KLuS2 (R-3m): theory against experiment

### Lattice constant c
| source | value | notes |
|---|---|---|
| r2SCAN | 21.91 Å | calculated |
| PBE | 22.07 Å | calculated |
| PBEsol | 21.73 Å | calculated |
| lab | 21.79 Å | α-NaFeO2 type, X-ray diffraction |
| lab | 21.871 Å | X-ray diffraction |

### Volume
| source | value | notes |
|---|---|---|
| HSE06 | 24.96 Å³/atom | calculated |
| PET-OMat-S (machine-learned potential) | 25.04 Å³/atom | calculated |
| PET-OMat-S+D3(BJ) (machine-learned potential) | 24.03 Å³/atom | calculated |
| CHGNet 0.3.0 (machine-learned potential) | 25.22 Å³/atom | calculated |
| SevenNet-0 (machine-learned potential) | 25.18 Å³/atom | calculated |
| LDA | 22.95 Å³/atom | calculated |
| r2SCAN | 24.69 Å³/atom | calculated |
| WC | 23.98 Å³/atom | calculated |
| PBEsol | 24 Å³/atom | calculated |
| vdW-DF | 25.96 Å³/atom | calculated |
| SOGGA | 23.79 Å³/atom | calculated |
| PBE | 25.11 Å³/atom | calculated |
| PET-MAD-S 1.6 (machine-learned potential) | 24.53 Å³/atom | calculated |
| PBEsol+D3 | 23.49 Å³/atom | calculated |
| lab | 24.61 Å³/atom | 301 K, diffraction |

### Highest zone-center phonon (calculated without LO-TO splitting)
| source | value | notes |
|---|---|---|
| MACE-MPA-0 (machine-learned potential) | 271.8 cm⁻¹ | calculated |
| r2SCAN+rVV10 | 290 cm⁻¹ | calculated |
| PET-OMAD-S (machine-learned potential) | 244.7 cm⁻¹ | calculated |
| PBE | 274.2 cm⁻¹ | calculated |
| PBEsol | 280.6 cm⁻¹ | calculated |
| SOGGA | 281.6 cm⁻¹ | calculated |
| r2SCAN | 286.4 cm⁻¹ | calculated |
| lab | 287 cm⁻¹ | single crystal, 300 K, Raman |